Computed values

According to r²SCAN, wurtzite cadmium selenide [P6$_{3}$mc, no. 186] ((11-20)-plane biaxial strain: -1.5%) has an energy relative to the unstrained cell of 2.971 meV/atom and a mean in-plane stress, positive in tension of -0.967 GPa.
According to MS2, GaZr$_{2}$Mg [P4/mmm, no. 123] (remark: doubtful) has a mean Fermi velocity of 3.398 10⁵ m/s.
According to r²SCAN, YAg$_{5}$Ba$_{2}$Se$_{5}$S [Cm, no. 8] has a mean distance from the Y site to its 6 nearest neighbours of 2.884 Å.
At the SevenNet-l3i5 (machine-learned potential) level, aluminum antimonate (AlSbO$_{4}$) [P2/c, no. 13] shows a volume of 10.3 Å³ per atom.
According to PBEsol, LaNiO2 [P4/mmm] (-3% biaxial strain in the (100) plane, other dimensions held) has a lowest optical phonon at the zone centre (negative if imaginary) of 113.7 cm⁻¹.
According to PBEsol, erbium oxysulfide (Er$_{2}$O$_{2}$S) [P-3m1, no. 164] has a largest spin moment on one atom of 2.841 μB.
At the MS2 level, InLiCs$_{2}$Cl$_{6}$ [Fm-3m, no. 225] shows a computed band gap of 3.49 eV.
According to rVV10, Pb$_{2}$CaBr$_{2}$Cl$_{4}$ [Cm, no. 8] (remark: doubtful) has a hole mass (harmonic mean over directions) of 1.645 m_e.
At the DD-r2SCANH level, ordered MgTe$_{0.5}$S$_{0.5}$ [Pm, no. 6] shows a computed band gap of 3.78 eV.
According to HSE06, Al$_{3}$GaBP$_{5}$ [R3m, no. 160] ((0001)-plane biaxial strain: +2%) has a computed band gap of 1.52 eV.
According to MS0, AlOsMoLi [F-43m, no. 216] ((001)-plane biaxial strain: +1.2%) has a volume of 13.7 Å³ per atom.
According to EAM (force field), AlPdMo$_{3}$Ti$_{3}$ [R3, no. 146] has an elastic constant C44 of 83.13 GPa, a Poisson's ratio (Hill average) of 0.331, a longitudinal speed of sound in a polycrystal of 5.946 km/s, a transverse speed of sound in a polycrystal of 2.989 km/s and an elastic Debye temperature of 388.2 K.
At the rev-vdW-DF2 level, Sn3SSe3Te2 [P3m1] shows a lowest optical phonon at the zone centre (negative if imaginary) of 18.47 cm⁻¹.
According to RS-DDH, ordered Sr$_{0.8}$Ca$_{0.2}$Te [I4/mmm, no. 139] has a computed band gap of 2.74 eV.
At the PBEsol level, disodium hexafluorozirconate (Na$_{2}$ZrF$_{6}$) [P-62m, no. 189] shows a computed band gap of 6.81 eV.
According to SCAN, AlAgSiSe$_{4}$ [I-4, no. 82] (uniaxially strained by -2% along [001]) has a computed smallest direct gap of 2.638 eV.
According to PBEsol, Sr6SnO8 [Fm-3m] has an electron effective mass of 0.38 electron masses.
According to r²SCAN, Cu$_{2}$AgMg [P4/mmm, no. 123] (constrained to the MgRhCu$_{2}$ lattice) has a resistivity from phonons at 300 K (in the basal plane) of 2.964 μΩ cm, a resistivity from phonons at 300 K (along c) of 3.378 μΩ cm, an electron-phonon coupling constant λ of 0.189 and an electrons' mean free path at 300 K of 25.11 nm.
According to r²SCAN, CaBaSiS$_{4}$ [P2$_{1}$/m, no. 11] has a volume of 25.0 Å³ per atom.
According to SOGGA, In$_{3}$Zn$_{3}$Ag$_{3}$Ti$_{2}$Zr [Cmm2, no. 35] has a density of states within about 0.4 eV of the Fermi level of 0.530 states/eV per atom and an energy of mixing from TiAgZnIn and ZrAgZnIn in the P4mm structure of 3.227 meV/atom.
At the r²SCAN level, ZrSi2O6 [C2/m] shows a mean distance from the Si site to its first shell of neighbours of 1.764 Å.
According to PET-OMAD-S (machine-learned potential), In$_{4}$N$_{2}$PAs [I-4, no. 82] has a lowest optical phonon at the zone centre (negative if imaginary) of 72.82 cm⁻¹.
According to r²SCAN, RaN$_{2}$ [C2/c, no. 15] (remark: without LO-TO splitting) has a highest zone-center phonon of 1594 cm⁻¹.
At the HISS+SOC level, Pb4SnTe5 [R-3m] shows a computed smallest direct gap of 0.203 eV. When Pb0.8Sn0.2Te (alloy, Fm-3m) is measured, the band gap is 0.21 eV (300 K, p-type, near-surface region, from extrapolation of capacitance curve, electrolyte capacitance-voltage).
According to PET-MAD-S 1.6 (machine-learned potential), AuTi$_{3}$ [I4/mmm, no. 139] has a volume of 16.8 Å³ per atom. Measurements on AuTi3 (Pm-3m) find a volume of 17.83 Å³/atom (diffraction).
At the r²SCAN level, Sn$_{2}$RuMgO$_{6}$ [C2/m, no. 12] (remark: doubtful: it relaxed to a cell whose proportions differ from the given one's by over 8%) shows a density of states within about 0.2 eV of the Fermi level of 0.361 states/eV per atom, a shear modulus (Hill average) of 50.96 GPa, a Young's modulus (Hill average) of 135.1 GPa, a largest spin moment on one atom of 0.078 μB, a Poisson's ratio (Hill average) of 0.326 and a longitudinal speed of sound in a polycrystal of 5.462 km/s.
At the r²SCAN level, Sc$_{6}$O [P-31m, no. 162] (at 1 gigapascals) shows a lowest optical phonon at the zone centre (negative if imaginary) of 152.5 cm⁻¹.
According to TASK, aluminium arsenate (AlAsO$_{4}$) [F-43m, no. 216] has an electron effective mass of 0.60 electron masses.
At the LDA level, Pt$_{3}$S$_{4}$O$_{2}$ [R3, no. 146] (remark: doubtful: it relaxed to a cell whose proportions differ from the given one's by over 8%) shows a volume of 14.6 Å³ per atom.
According to r²SCAN, Ga$_{5}$ScN$_{6}$ [P3m1, no. 156] (remark: without LO-TO splitting) has a highest zone-center phonon of 742 cm⁻¹.
According to r²SCAN, CuSiNS [P6$_{3}$mc, no. 186] has a volume of 19.5 Å³ per atom.
At the r²SCAN level, Hf5Zn [P-62m] shows a formation energy of 0.01 eV per atom.